cubic niobium(II) oxide in Pm-3m, no. 221, P = 6 GPa; MS2; DOS near EF (about ±0.2 eV): 0.341 states/eV per atom
hexagonal titanium diboride, (0001)-plane biaxial strain: +2%; GGA-PBE; DOS near EF (about ±0.2 eV): 0.133 states/eV per atom; ħω_p (directional average): 3.208 eV; Drude plasma frequency for light polarized in the basal plane: 3.236 eV; direction-averaged resistivity scaling figure of merit (ρ0λ): 27.12 10⁻¹⁶ Ω m²; resistivity–mean free path product in the basal plane: 26.59 10⁻¹⁶ Ω m²; bulk resistivity × MFP, c direction: 28.24 10⁻¹⁶ Ω m²
body-centered tetragonal indium metal, P = 1.5 GPa; AM05; DOS near EF (about ±0.2 eV): 0.432 states/eV per atom; average Fermi velocity: 15.50 10⁵ m/s; ħω_p (directional average): 11.07 eV; Drude plasma frequency for light polarized in the basal plane: 11.29 eV; ωp ∥ c: 10.62 eV; direction-averaged resistivity scaling figure of merit (ρ0λ): 6.707 10⁻¹⁶ Ω m²; vs lab value: In (I4/mmm) at ambient pressure: plasma energy = 10.9 eV (unrestricted Drude plus two-Lorentz fit)
OsSe2 in P42/mnm; r²SCAN; DOS near EF (about ±0.2 eV): 0.330 states/eV per atom
hexagonal Pd2AgSn in P-6m2, no. 187, with the lattice vectors of Au2AgSn; r²SCAN+rVV10+SOC; DOS near EF (about ±0.2 eV): 0.343 states/eV per atom; average Fermi velocity: 6.998 10⁵ m/s
trigonal NbTa2 in P-3m1, no. 164, with the lattice vectors of NbMo2; GGA-PBE; DOS near EF (about ±0.2 eV): 1.165 states/eV per atom; average Fermi velocity: 4.363 10⁵ m/s
cubic YHg in Pm-3m, no. 221, with the lattice vectors of YZn; LAK; DOS near EF (about ±0.2 eV): 0.704 states/eV per atom; average Fermi velocity: 5.147 10⁵ m/s
gamma-TiAl in P4/mmm, at 20 GPa; GGA-PBEsol; DOS near EF (about ±0.2 eV): 0.836 states/eV per atom; average Fermi velocity: 3.974 10⁵ m/s; ħω_p (directional average): 5.449 eV; Drude plasma frequency for light polarized in the basal plane: 5.608 eV; ωp ∥ c: 5.116 eV; direction-averaged resistivity scaling figure of merit (ρ0λ): 7.667 10⁻¹⁶ Ω m²
Ti2AlC MAX phase in P6_3/mmc, no. 194, (0001)-plane biaxial strain: +1.5%; WC; DOS near EF (about ±0.2 eV): 0.329 states/eV per atom
Hf2Pd in I4/mmm, -1% biaxial strain in the (001) plane; GGA-PBEsol; DOS near EF (about ±0.2 eV): 0.630 states/eV per atom; average Fermi velocity: 4.577 10⁵ m/s; ħω_p (directional average): 4.722 eV; Drude plasma frequency for light polarized in the basal plane: 4.754 eV; ωp ∥ c: 4.656 eV; direction-averaged resistivity scaling figure of merit (ρ0λ): 11.98 10⁻¹⁶ Ω m²
AlB2-type niobium diboride, P = 6 GPa; GGA-PBEsol; DOS near EF (about ±0.2 eV): 0.327 states/eV per atom; average Fermi velocity: 8.457 10⁵ m/s; G_VRH: 232.9 GPa; VRH Young's modulus: 564.6 GPa; elastic stiffness constant C11: 657.6 GPa; elastic stiffness constant C12: 137.0 GPa; vs lab value: NbB2 (P6/mmm) at ambient pressure: Young's modulus = 630 GPa
Mo3Ag in Pm-3m; GGA-PBEsol; DOS near EF (about ±0.2 eV): 0.603 states/eV per atom; average Fermi velocity: 6.351 10⁵ m/s; G_VRH: 97.29 GPa; VRH Young's modulus: 257.6 GPa; elastic stiffness constant C11: 303.8 GPa; elastic stiffness constant C12: 214.4 GPa
trigonal WMoCSi in P3m1, no. 156; GGA-PBEsol; DOS near EF (about ±0.2 eV): 0.343 states/eV per atom; average Fermi velocity: 4.398 10⁵ m/s; G_VRH: 175.3 GPa; VRH Young's modulus: 437.0 GPa; elastic stiffness constant C11: 456.3 GPa; elastic stiffness constant C12: 172.1 GPa
C15 HfZn2 in Fd-3m, no. 227; GGA-PBE; DOS near EF (about ±0.2 eV): 1.121 states/eV per atom
tetragonal TaMo2 in I4/mmm, no. 139; GGA-PBEsol; DOS near EF (about ±0.2 eV): 0.429 states/eV per atom; average Fermi velocity: 7.964 10⁵ m/s; G_VRH: 116.5 GPa; VRH Young's modulus: 304.1 GPa; elastic stiffness constant C11: 456.7 GPa; elastic stiffness constant C12: 161.8 GPa
cubic TaAg3 in Pm-3m, no. 221; GGA-PBEsol; DOS near EF (about ±0.2 eV): 1.776 states/eV per atom; average Fermi velocity: 2.175 10⁵ m/s
hexagonal CaIn2 in P6_3/mmc, no. 194; r²SCAN; DOS near EF (about ±0.2 eV): 0.121 states/eV per atom
B2 ScRu; PBEsol+SOC; DOS near EF (about ±0.2 eV): 0.910 states/eV per atom; average Fermi velocity: 5.167 10⁵ m/s
hexagonal scandium monosulphide in P6_3/mmc, no. 194; r²SCAN; DOS near EF (about ±0.2 eV): 0.548 states/eV per atom; average Fermi velocity: 3.888 10⁵ m/s; G_VRH: 67.46 GPa; VRH Young's modulus: 166.5 GPa; elastic stiffness constant C11: 168.4 GPa; elastic stiffness constant C12: 47.86 GPa
Ti2CGe MAX phase in P63/mmc, +1.5% uniaxial strain along [0001], other dimensions held; GGA-PBEsol; DOS near EF (about ±0.2 eV): 0.397 states/eV per atom; strain-induced change in total energy: 2.699 meV per atom; uniaxial tensile stress (negative in compression): 4.436 GPa
hexagonal Ti3Sb in P6_3/mmc, no. 194; rev-vdW-DF2; DOS near EF (about ±0.2 eV): 1.425 states/eV per atom
hexagonal ReAl2 in P6_3/mmc, no. 194; LDA; DOS near EF (about ±0.2 eV): 0.329 states/eV per atom
hexagonal close-packed osmium, under biaxial strain of +1.6% in the (0001) plane, other dimensions fixed; optB86b-vdW; DOS near EF (about ±0.2 eV): 0.639 states/eV per atom; average Fermi velocity: 7.513 10⁵ m/s; ħω_p (directional average): 8.148 eV; Drude plasma frequency for light polarized in the basal plane: 7.604 eV; ωp ∥ c: 9.139 eV; direction-averaged resistivity scaling figure of merit (ρ0λ): 5.695 10⁻¹⁶ Ω m²
beta-brass (CuZn); PBE+D3(BJ); DOS near EF (about ±0.2 eV): 0.245 states/eV per atom; average Fermi velocity: 13.57 10⁵ m/s